Calculated properties

Experiment gives HfS2 (1T octahedral layered, P-3m1) a band gap of 1.96 eV. HfS$_2$ (I$\bar{4}$2d, no. 122) was studied in GW (G0W0 from PBEsol), where its calculated electronic band gap equals 3.14 eV.
Within GGA-PBEsol, T′-phase La$_2$CuO$_4$ (+0.75% shear strain between [100] and [001]) is found to have a calculated electronic band gap of 0.00 eV.